When rhombohedral Cs$_{4}$CeSm$_{3}$S$_{8}$ (R$\bar{3}$m) is calculated with r²SCAN+rVV10, the mean atomic volume is 30 Å³/atom.
We ran r²SCAN+rVV10 on CsNaTcCl6 (P-31c) and found that its mean atomic volume is 33 Å³/atom.
When La4ZrN4 (R-3m) is calculated with r²SCAN+rVV10, the mean atomic volume is 19 Å³/atom.
We ran r²SCAN+U on trigonal RbMgNpBr$_{6}$ (P$\bar{3}$1c) and found that its mean atomic volume is 38 Å³/atom.
We ran r2SCAN on orthorhombic Pd$_{6}$Pt$_{5}$Sn (Cmmm) and found that its mean atomic volume is 15 Å³/atom.
We ran r²SCAN+rVV10 on triclinic C$_{4}$H$_{26}$B$_{14}$N$_{4}$O$_{26}$ (P$\bar{1}$) and found that its mean atomic volume is 9 Å³/atom. Experiment gives it a volume of 8.89 Å³/atom (293 K, diffraction).
We ran r2SCAN on orthorhombic NbW$_{3}$Mo$_{4}$ (Pmmm) and found that its mean atomic volume is 16 Å³/atom.
We ran r2SCAN on tetragonal Rb$_{2}$POF$_{5}$ (I4mm) and found that its mean atomic volume is 17 Å³/atom.